Computed values

## orthorhombic AlB3N3P (space group No. 25), under 3 GPa pressure
GFN1-xTB (tight binding) results
calculated smallest direct gap: 1.095 eV

## ZrO2 (space group P42/nmc)
PET-OMat-S (machine-learned potential) results
elastic constant C44: 18.49 GPa
Poisson's ratio (Hill average): 0.345
expt.: Poisson's ratio = 0.31 (298 K, partially stabilised with 3 mol% Y2O3)

## ZrTaCu2 (space group P4mm), at 6 GPa
revPBE results
density of states within about 0.4 eV of the Fermi level: 0.887 states/eV per atom

## Cu3IBr2 (space group P-3m1)
DFT-PBE results
remark: without LO-TO splitting
highest zone-center phonon frequency: 125 cm⁻¹

## PbSnTe2 (space group P4/mmm), -0.75% uniaxial strain along [100]
DFT-PBEsol results
remark: without LO-TO splitting
highest zone-center phonon frequency: 87 cm⁻¹
expt.: unstrained Pb0.5Sn0.5Te (alloy, cubic rocksalt, Fm-3m): highest zone-centre phonon = 29.04 cm⁻¹ (5 K, inelastic neutron scattering)

## trigonal ZrHfS4 (space group No. 164), (0001) in-plane biaxial strain of +1.6%, no out-of-plane cell relaxation
DFT (LDA) results
calculated smallest direct gap: 1.238 eV

## trigonal Al4Te2SeS (space group No. 156), under 8 GPa pressure
r2SCAN+D4 results
lowest optical phonon at the zone centre (negative if imaginary): 43.10 cm⁻¹

## trigonal NbTaVC3 (space group No. 156)
DFT-PBE results
volume: 10.6 Å³ per atom

## cubic NiCdAg3Se4 (space group No. 215), magnetic ordering: ferromagnetic
RPBE results
formation energy: 0.02 eV per atom

## monoclinic ScGaN2 (space group No. 8)
DFT-PBE results
calculated smallest direct gap: 2.180 eV

## tetragonal SnTiSr2O6 (space group No. 123)
TPSS results
remark: doubtful
mean electron effective mass: 1.88 electron masses

## D019 GaTi3 (space group No. 194), uniaxial [11-20] strain of +0.75%
r2SCAN+rVV10 results
energy relative to the unstrained cell: 0.335 meV/atom
uniaxial stress, positive in tension: 0.963 GPa

## orthorhombic NiLa2O4 (space group No. 69), +2.25% shear deformation between [001] and [110]
DFT-PBEsol results
largest spin moment on one atom: 1.156 μB
energy relative to the unstrained cell: 1.423 meV/atom
shear stress: 1.567 GPa
expt.: unstrained NiLa2O4 (phase not stated): ordered moment = 1.68 μB (for Ni, neutron diffraction)

## trigonal In2SSe2 (space group No. 164)
PBEsol+D3(BJ) results
remark: doubtful: the gap is so narrow that the bands may be crossed or inverted
calculated smallest direct gap: 0.681 eV

## KNaNiF4 (space group I4mm), +2% uniaxial strain along [110]
DFT-PBEsol results
net magnetic moment: 0.29 μB per atom

## hexagonal SiS2 (space group No. 194)
LDA (VWN) results
remark: doubtful: it includes the strain energy of another functional's geometry
energy relative to the I-42d structure: 453.9 meV/atom

## monoclinic Ge2O3 (space group No. 14)
DFT-PBEsol results
formation energy: -1.46 eV per atom

## HfTi2VS8 (space group P2)
DFT-PBE results
volume: 21.4 Å³ per atom

## hexagonal SbVS4 (space group No. 187)
DFT (LDA) results
remark: doubtful: it includes the strain energy of another functional's geometry
formation energy: -0.43 eV per atom

## trigonal MoNbSe3Te (space group No. 156), (0001) in-plane biaxial strain of +2%, no out-of-plane cell relaxation
r2SCAN+D3(BJ) results
energy relative to the unstrained cell: 9.829 meV/atom
mean in-plane stress, positive in tension: 3.617 GPa

## SnSb7 (space group R3m)
r2SCAN+D3(BJ) results
lowest optical phonon at the zone centre (negative if imaginary): 45.28 cm⁻¹

## monoclinic InBAlN3 (space group No. 4), uniaxial [010] strain of -1.2%
DFT-PBEsol results
lattice constant a: 5.333 Å
lattice constant b: 4.779 Å
lattice constant c: 5.336 Å
density: 5.479 g/cm³
mean distance to the nearest neighbour: 1.731 Å
shortest distance from B to its first shell of neighbours: 1.584 Å

## trigonal AlGaN2 (space group No. 156)
DFT-PBE results
volume: 11.2 Å³ per atom

## Ga3NPAs (space group P3m1)
DFT-PBE results
volume: 18.7 Å³ per atom

## Ge2SSe, 2D sheet, +0.5% in-plane biaxial strain
DFT-HSE06 results
calculated band gap: 1.56 eV

## trigonal ReRb2F6 (space group No. 164)
SevenNet-0 (machine-learned potential) results
volume: 17.7 Å³ per atom

## triclinic AlGa2InSb4 (space group No. 1)
PET-OMat-S (machine-learned potential) results
volume: 31.6 Å³ per atom

## hexagonal ThCs2F6 (space group No. 189)
LAK results
volume: 19.4 Å³ per atom

## HfO2, sheet
DFT-PBEsol results
calculated smallest direct gap: 5.045 eV

## rhombohedral BeGeAs2 (space group No. 160)
PBEsol+D3(BJ) results
remark: doubtful: it includes the strain energy of another functional's geometry
formation energy: -0.06 eV per atom

## tetragonal Co (space group No. 139)
DFT-PBEsol results
net magnetic moment: 1.72 μB per atom
expt.: Co (P63/mmc): saturation moment per atom = 1.7 μB (bulk)

## SnTiS2Se2 (space group P3m1)
DFT (LDA) results
volume: 21.0 Å³ per atom